DFT results

[PBEsol] K2O (space group #136): average volume per atom = 25.4 Å^3/atom [measured: K2O (Fm-3m): volume 22.22 Å³/atom (diffraction)]